Calculated properties

Within HSE06, InP ((110)-plane biaxial strain: -2%) (remark: without LO-TO splitting) is found to have a maximum zone-center phonon frequency (no LO-TO splitting) of 313 cm-1. Experimentally, unstrained InP (zinc blende, F-43m) has a highest zone-centre phonon of 302 cm⁻¹ (confocal micro-Raman). trigonal BaSc3Al8 (P3m1) was studied in OFR2, where its mean density of states in a window of roughly ±0.4 eV centred on EF equals 0.576 states/eV per atom. TiRuAl2 (F-43m) was studied in LDA, where its hole effective mass (harmonic mean over directions) equals 0.602 m₀. omega-Ti was studied in HSEsol, where its mean density of states in a window of roughly ±0.2 eV centred on EF equals 0.483 states/eV per atom and its average Fermi velocity equals 2.444 10⁵ m/s. Within vdW-DF-cx, trigonal CrSeTe (P3m1) is found to have a mean density of states in a window of roughly ±0.2 eV centred on EF of 0.549 states/eV per atom, an average Fermi velocity of 4.303 10⁵ m/s, an electron spin polarization in an energy window around EF of 50.88 % and a largest atomic spin magnetic moment of 2.894 μ_B. Within r2SCAN, rhombohedral Li7TaO6 (R3) (remark: without LO-TO splitting) is found to have a maximum zone-center phonon frequency (no LO-TO splitting) of 757 cm-1. rhombohedral Ba2SrRuS6 (R-3) was studied in r2SCAN (remark: not the ground state; doubtful), where its formation energy per atom equals -1.37 eV/atom. Within HSE06, rhombohedral CsYIn2I6 (R3) is found to have a theoretical band gap Eg of 3.02 eV. Within HSE06, monoclinic MoPt (P21/m) is found to have a mean density of states in a window of roughly ±0.2 eV centred on EF of 0.634 states/eV per atom. GaBr (Cmcm) was studied in PBEsol0, where its theoretical band gap Eg equals 1.51 eV. Within PBEsol, tetragonal Sr3BN3 (P4/mmm) is found to have a B0 of 73 GPa. NaZn2AlO4 (I-42m) was studied in r2SCAN+D4, where its formation energy per atom equals -2.26 eV/atom. trigonal Ca3N2 (P-3m1) ((10-10)-plane biaxial strain: +1.2%) was studied in PBEsol, where its energy difference ΔE with respect to the unstrained lattice equals 0.769 meV per atom and its ⟨σ∥⟩ (tension positive) equals 0.622 GPa. cubic MnCo2Ge (Fm-3m) (10 GPa) was studied in PBEsol, where its theoretical band gap Eg equals 0.00 eV. Experiment gives MnCo2Ge (L21 Heusler, Fm-3m) at ambient pressure a band gap of 0 eV (metallic, no gap). HgF2 (Pnma) was studied in HSE06, where its theoretical lowest direct band-gap energy E_dir equals 2.755 eV. Within HSE06+D3(BJ), monoclinic HfVS4 (P2/m) (remark: without LO-TO splitting) is found to have a maximum zone-center phonon frequency (no LO-TO splitting) of 367 cm-1. tetragonal Pt2GaSi (P4/mmm) was studied in HSE06, where its theoretical band gap Eg equals 0.00 eV. Within rVV10, 4H-SnS2 (applied [0001]–[1-100] shear of +3.6%) (remark: without LO-TO splitting) is found to have a maximum zone-center phonon frequency (no LO-TO splitting) of 330 cm-1. Experimentally, unstrained SnS2 (P-3m1) has a highest zone-centre phonon of 339 cm⁻¹ (single crystal, room-temperature far-infrared reflectivity). Within PBEsol, trigonal ordered Hg0.375Zn0.625S (P3m1) is found to have an average electron effective mass of 0.08 m₀. monoclinic K2LuInO4 (P2/m) was studied in WC, where its theoretical band gap Eg equals 2.36 eV. Within PBEsol, tetragonal ZrV2NbN4 (P4/mmm) (remark: not the ground state) is found to have an elastic tensor component C13 of 108.7 GPa, an elastic tensor component C33 of 607.2 GPa, an elastic tensor component C44 of 107.0 GPa, a largest atomic spin magnetic moment of 0.385 μ_B, a Hill-averaged Poisson ratio of 0.267 and a vL (polycrystal) of 8.268 km s⁻¹. Within r2SCAN+SOC, hexagonal TiMo4AlC2 (P-6m2) (lattice parameters set to TiNb4AlC2 values) is found to have a mean density of states in a window of roughly ±0.2 eV centred on EF of 0.655 states/eV per atom. rhombohedral InN (R3m) was studied in r2SCAN, where its formation energy per atom equals -0.09 eV/atom. In the lab, InN (wurtzite, P63mc) shows a formation enthalpy of -19.3 kJ/mol. Within revM06, tetragonal AgZnPO4 (I-4) ((001)-plane biaxial strain: -0.8%) is found to have a volume per atom of 14.2 Å³/atom. In the lab, unstrained AgZnPO4 (P21/c) shows a volume of 14.08 Å³/atom (296 K, diffraction).